First-principles data

* tetragonal Al$_2$SrGe$_2$ [#139]: r2SCAN meta-GGA volume 22.4 Å³ per atom
* tetragonal TaLi$_2$CsS$_4$ [#121]: r2SCAN+rVV10 volume 25.8 Å³ per atom
* orthorhombic VKOF$_3$ [#41]: r2SCAN+rVV10 volume 16.1 Å³ per atom
* rhombohedral Ta$_2$Ti$_5$Be$_3$N$_9$ [#160]: r2SCAN meta-GGA volume 9.1 Å³ per atom
* orthorhombic ScYGe [#62], no spin: r2SCAN meta-GGA volume 23.1 Å³ per atom
* BaLuCuSe3 [Cmcm]: r2SCAN+rVV10 volume 24.7 Å³ per atom
* cubic FeNaO$_3$ [#227]: r2SCAN+U volume 11.3 Å³ per atom
* BaCaMn4As4 [P4/mmm]: r2SCAN meta-GGA volume 21.9 Å³ per atom
* triclinic MnCrP$_8$ [#1]: r2SCAN+rVV10 volume 14.8 Å³ per atom
* UO(OH)Cl·H2O [P1]: r2SCAN+rVV10 volume 12.2 Å³ per atom
* monoclinic PaInO$_4$ [#15]: r2SCAN+rVV10 volume 12.8 Å³ per atom
* rhombohedral Ti$_3$YGdN$_5$ [#160]: r2SCAN meta-GGA volume 11.3 Å³ per atom
* NaMn2SbSe [I4mm]: r2SCAN meta-GGA volume 25.8 Å³ per atom
* trigonal CaK$_2$Se$_2$ [#164]: r2SCAN+rVV10 volume 30.8 Å³ per atom
* RbMn2AlO6 [P2/m]: r2SCAN+rVV10 volume 13.9 Å³ per atom
* orthorhombic VCrLiTe$_3$ [#36]: r2SCAN+rVV10 volume 22.5 Å³ per atom
* cubic Rh$_2$NbMg [#225]: r2SCAN meta-GGA volume 15.3 Å³ per atom
* monoclinic Cs$_3$NiO$_6$ [#5]: r2SCAN+U volume 24.9 Å³ per atom
* tetragonal MnSrO$_2$ [#122]: r2SCAN+U volume 15.3 Å³ per atom
* tetragonal Fe$_4$ErP$_2$ [#136], no spin: r2SCAN meta-GGA volume 12.2 Å³ per atom
* rhombohedral DyNi₄B₄ [R3̄m], without spin polarization: DFT (PBE) volume 10.0 Å³ per atom
* CsCu3S2 [P-3m1]: HSE06 hybrid DFT volume 28.9 Å³ per atom
* cubic Laves phase Co$_2$Lu [#227]: DFT (PBE) volume 14.7 Å³ per atom [experiment: volume = 15.06 Å³/atom (diffraction)]
* orthorhombic Au$_2$Er$_7$Po$_2$ [#44]: r2SCAN meta-GGA volume 27.9 Å³ per atom
* triclinic perovskite NiBiO$_3$: r2SCAN+U volume 11.8 Å³ per atom
* KMg2Fe3S7 [R3m]: r2SCAN meta-GGA volume 22.6 Å³ per atom
* hexagonal SnAgSc [#189]: r2SCAN meta-GGA volume 21.3 Å³ per atom [experiment: volume = 20.94 Å³/atom (293 K, diffraction)]
* cubic Mn$_4$MgY [#216]: r2SCAN meta-GGA volume 18.7 Å³ per atom
* hexagonal AgSrP [#187]: HSEsol volume 22.9 Å³ per atom [experiment: AgSrP (P63/mmc): volume = 23.09 Å³/atom (diffraction)]
* Ni3Fe2Te2O12 [R3]: r2SCAN meta-GGA volume 10.4 Å³ per atom
* orthorhombic URbF$_4$ [#62]: r2SCAN meta-GGA volume 16.7 Å³ per atom
* orthorhombic ZnSiAs$_2$ [#33]: r2SCAN meta-GGA volume 21.5 Å³ per atom